When the (010) surface of As2Sb2S3Te3 (C2/m) (8.0 Å film) is calculated with r2SCAN meta-GGA (remark: doubtful: it includes the strain energy of another functional's geometry), the surface energy is 0.1 J/m2.
We ran GGA-PBE on HfTiO4 (P21) and found that its calculated widest gap near the Fermi level is 2.551 eV and its calculated gap between filled and empty levels is 2.551 eV. Experiment gives HfTiO4 (orthorhombic, Pbcn) an optical gap of 3.42 eV (film, annealed, indirect allowed transition, XPS Hf:Ti 0.38:0.62, optical absorption).
When a sheet of rhombohedral antimony selenide (1 layer) is calculated with HSE06 hybrid DFT, the calculated smallest direct gap is 1.231 eV. Experiment gives bulk Sb2Se3 (orthorhombic, Pnma) a smallest direct gap of 1.17 eV (298 K).
We ran AM05 on zinc incorporated on the aluminum sublattice (4-fold site) in a sheet of CuAl₂S₄ (1 in 8) (remark: doubtful) and found that its work function is 6.6 eV.
We ran GGA-PBE on neutral hydrogen in an interstitial position in hcp zirconium (36-atom cell) and found that its density of states within about 0.4 eV of the Fermi level is 1.122 states/eV per atom.
When a neutral N interstitial in TiN (I4/mmm) (under -4.5% of biaxial strain in the (001) plane, 32-atom cell, N-rich) is calculated with DFT-LDA, the formation energy is 5.0 eV.
When ordered GaAs₀.₅Sb₀.₅ (P3m1) is calculated with MACE-MPA-0 (machine-learned potential), the volume is 27 Å³/atom.
When the (0001) surface of hcp Ru (P63/mmc) (6.4 Å film) is calculated with r2SCAN+SOC, the work function is 5.0 eV. As measured, the (0001) surface of Ru (P63/mmc) has a work function of 5.52 eV (single crystal, (0001) face, photoemission).
We ran GGA-PBEsol on AlIn₂B₃N₆ (Cm) and found that its energy of mixing from AlBN2 and InBN2 in the Cm structure is 5.248 meV/atom.
When the (100) surface plane of distrontium cuprate (Sr₂CuO₃) (Immm) (5.3 Å film) is calculated with GGA-PBEsol (remark: doubtful: it includes the strain energy of another functional's geometry), the surface energy is 1.9 J/m2.
When the neutral iodine vacancy (site 2 of 2) in TlGeI₃ (Cmcm) (30-atom cell, from the pure elements) is calculated with GGA-PBE (remark: doubtful), the formation energy is 2.1 eV.
We ran GGA-PBEsol on Ga₃As₂Sb (P3m1) and found that its formation energy is -0.2 eV/atom.
When a neutral As-on-In antisite (next to 1 As and 3 P) in In2Ga3PAs4 (Cm) (30-atom cell) is calculated with rSCAN, the largest spin moment on one atom is 0.000 μB.
When L12 PtAu3 (Pm-3m) is calculated with SevenNet-l3i5 (machine-learned potential), the shear modulus (Hill average) is 28.87 GPa, the Young's modulus (Hill average) is 82.00 GPa, the energy of mixing from Pt and Au in the Fm-3m structure is 40.46 meV/atom, the Poisson's ratio (Hill average) is 0.420, the longitudinal speed of sound in a polycrystal is 3.335 km/s and the transverse speed of sound in a polycrystal is 1.239 km/s.
We ran SevenNet-0 (machine-learned potential) on the (100) surface plane of bronze-phase titanium dioxide (11.6 Å film) (remark: doubtful: the cell's symmetry or starting geometry may have kept it from a lower structure) and found that its surface energy is 1.2 J/m2. In the lab, TiO2 (rutile, P42/mnm) shows a mean surface energy of 2.2 J/m² (calorimetry).
We ran PET-OMat-S (machine-learned potential) on Ca₈P₂SbAsI₄ (P-1) and found that its shear modulus (Hill average) is 17.75 GPa, its Young's modulus (Hill average) is 44.23 GPa, its highest zone-centre vibration of the computed cell is 260.5 cm⁻¹ and its energy of mixing from Ca4PAsI2 and Ca4PSbI2 in the C2/m structure is 3.171 meV/atom.
When YSc₂InGa₂N₆ (Cm) is calculated with PET-OMat-S (machine-learned potential) (remark: doubtful: the cell and its end members may not have kept one structure), the energy of mixing from Sc3InGa2N6 and Y3InGa2N6 in the Cm structure is 23.24 meV/atom.
When a neutral phosphorus antisite on the arsenic site (site 4 of 4) in ordered GaP₀.₂As₀.₈ (Cm) (30-atom cell) is calculated with r2SCAN meta-GGA, the calculated widest gap near the Fermi level is 1.240 eV and the calculated gap between filled and empty levels is 1.240 eV. When GaP0.2As0.8 (alloy, F-43m) is measured, the band gap is 1.67 eV (polycrystal, 1e+17 carriers per cm³, 300 K, direct, electroreflectance).
When Zr₃CN (R-3) is calculated with GGA-PBE, the density of states within about 0.2 eV of the Fermi level is 0.721 states/eV per atom.
When the (100) surface plane of MnP-type nickel monosilicide (Pnma) (10.2 Å film) is calculated with SevenNet-l3i5 (machine-learned potential), the surface energy is 1.9 J/m2.
When the (100) surface plane of ordered Sn₀.₅Ge₀.₅O₂ (Pmn2₁) (9.3 Å film) is calculated with GGA-PBE, the ionization energy is 6.7 eV.
We ran GGA-PBEsol on the (11-20) surface plane of CoCu (P-6m2) (4.9 Å film) and found that its surface energy is 2.3 J/m2.
We ran GGA-PBE on Zn substituting for B in calcite-type ScBO3 (R-3c) (1 in 8) and found that its calculated widest gap near the Fermi level is 4.013 eV and its calculated gap between filled and empty levels is 0.000 eV.
When antimony telluride (Sb₂Te₃) (Pnma) is calculated with PET-OMat-S+D3(BJ) (machine-learned potential), the volume is 32 Å³/atom. Measurements on Sb2Te3 (R-3m) find a volume of 31.97 Å³/atom (302 K, diffraction).
When the (010) surface of In3GaP4 (Cm) (4.1 Å film) is calculated with HSE06@PBE, the calculated smallest direct gap is 2.718 eV. Measurements on In0.75Ga0.25P (P63mc) find a band gap of 1.6 eV (nanostructure, 10 K, photoluminescence assigned to band-to-band emission).
When Si substituting for Sb in La4BiSb (I4mm) (1 in 5) is calculated with GGA-PBE, the lattice constant a is 4.678 Å, the lattice constant c is 18.31 Å, the mean distance from the doped site to its 9 nearest neighbours is 3.277 Å and the change in volume per atom is -0.887 %.
We ran GGA-PBEsol on Ga4As3P (P-43m) and found that its volume is 22 Å³/atom.
We ran rev-vdW-DF2 on the (100) surface plane of ordered Hf₀.₅Zr₀.₅O₂ (Pmmn) (7.2 Å film) and found that its ionization energy is 6.2 eV.
We ran SevenNet-l3i5 (machine-learned potential) on a neutral Ti-on-Mg antisite in a sheet of MgTiO3 (30-atom cell, from the pure elements) and found that its formation energy is -0.2 eV.
We ran HSE06@PBE on a (100) film of InGa₂P₂As (about 8 Å thick (on the ordered crystal's own axes), with N for the outermost As) and found that its calculated smallest direct gap is 1.629 eV.
We ran PET-OMAD-S (machine-learned potential) on Rb₂AgBiBr₆ (P4/mmm) and found that its volume is 36 Å³/atom.
We ran r2SCAN+SOC on a neutral Cu-on-Ir antisite in IrCuAl2 (Cmme) (32-atom cell, from the pure elements) (remark: doubtful: it includes the strain energy of another functional's geometry) and found that its formation energy is 3.0 eV.